Calculated properties

PBE predicts that a sheet of TaAsCl (+3.2% uniaxial strain along a shortest lattice vector) (remark: doubtful: the cells may differ in a second way, such as a distortion that only some of them made, so their differences needn't come from the stated change) has a lowest optical-branch frequency at the BZ center (negative for an imaginary mode) of 81.22 cm⁻¹.

PBE0 gives huebnerite manganese tungstate (spin-polarized, FM) a largest single-site spin moment (m$_{max}$) of 4.527 Bohr magnetons. In the lab, MnWO4 (wolframite, monoclinic P2/c) shows an ordered moment of 4.5 μB (for Mn, 9 K, neutron diffraction).

PBEsol predicts that monoclinic HZO (space group P2$_1$) (+1.2% equibiaxial strain in (010)) (remark: doubtful) has a directional harmonic mean hole mass ⟨1/m$_h$*⟩⁻¹ of 2.463 m_0.

HSE06@PBE gives chalcopyrite magnesium silicon nitride (space group I$\bar{4}$2d) a calculated band gap E$_g$ of 4.79 eV. In the lab, MgSiN2 (wurtzite-type superstructure, orthorhombic, Pna21) shows a band gap of 5.6 eV (powder, X-ray absorption and emission spectroscopy).

PBE+D3(BJ) gives trigonal W$_2$Mo$_2$S$_7$Se (space group P3m1) (biaxially strained by +2% in the (0001) plane, cell otherwise fixed) a strain energy per atom of 11.72 meV per atom and a mean biaxial stress (tension positive) of 5.320 GPa.

PBEsol predicts that Cs2O6BrCl (space group Cm) has a directional harmonic mean hole mass ⟨1/m$_h$*⟩⁻¹ of 2.529 m_0.

r2SCAN+D3(BJ)-ATM predicts that monoclinic Ca$_4$GeN$_4$ (space group P2$_1$/c) (biaxially strained by +3% in the (010) plane, cell otherwise fixed) has an electron effective mass of 0.35 m_0.

PBE predicts that hexagonal Dy$_6$Y$_4$FeZn$_3$ (space group P6$_3$/mmc) has a ΔE$_f$ of -0.17 eV per atom.

PBE gives rhombohedral NiCuAl$_2$ (space group R3m) (cell parameters taken from AgCuAl$_2$) (remark: doubtful) an avg. Fermi velocity v$_F$ of 4.806 10⁵ m/s.

PBEsol predicts that hexagonal YCo$_5$ (space group P6/mmm) (+0.75% equibiaxial strain in (0001)) has a N(E) within ~0.2 eV of E$_F$ of 1.522 states/eV per atom, a spin polarisation near the Fermi level of -79.59 %, a largest single-site spin moment (m$_{max}$) of 1.577 Bohr magnetons, a strain energy per atom of 1.167 meV per atom and a mean biaxial stress (tension positive) of 1.874 GPa. Experiment gives unstrained YCo5 (CaCu5 type, P6/mmm) an ordered moment of 1.72 μB (for Co, 3g site, neutron diffraction).

PBE predicts that orthorhombic CsPbClI$_2$ (space group Pmmm) (under 1 GPa) has a lattice parameter along the a axis of 4.560 Å, a b-axis lattice constant of 5.590 Å, a lattice parameter c of 8.431 Å, a D$_{calc}$ of 4.863 g/cm^3, a mean nearest-neighbour distance of 3.233 Å and a minimum first-shell coordination distance d$_{min}$ of Pb of 2.795 Å.

PET-OMat-S (machine-learned potential) gives orthorhombic FeNi$_2$ (space group Cmmm) (biaxially strained by +1.5% in the (100) plane, cell otherwise fixed) a strain energy per atom of 5.910 meV per atom and a mean biaxial stress (tension positive) of 5.553 GPa.

PBEsol gives lanarkite-type dilead molybdate (uniaxial [100] strain of +1%) a maximum first-shell bond length around oxygen of 2.303 Å and a mean strain normal to the load axis of -0.284 %.

WC predicts that trigonal PbZnSSe (space group P3m1) (under 4 GPa) has a volume per atom of 25.9 Å3/atom.

LDA predicts that WNbP₂Cl₂ (space group P-6m2, hexagonal) (remark: doubtful: the k-mesh, or the interpolation on it, may be too coarse) has a N(E) within ~0.2 eV of E$_F$ of 0.548 states/eV per atom.

LDA gives TiNbO4 (space group Cmmm) a N(E) within ~0.2 eV of E$_F$ of 0.562 states/eV per atom.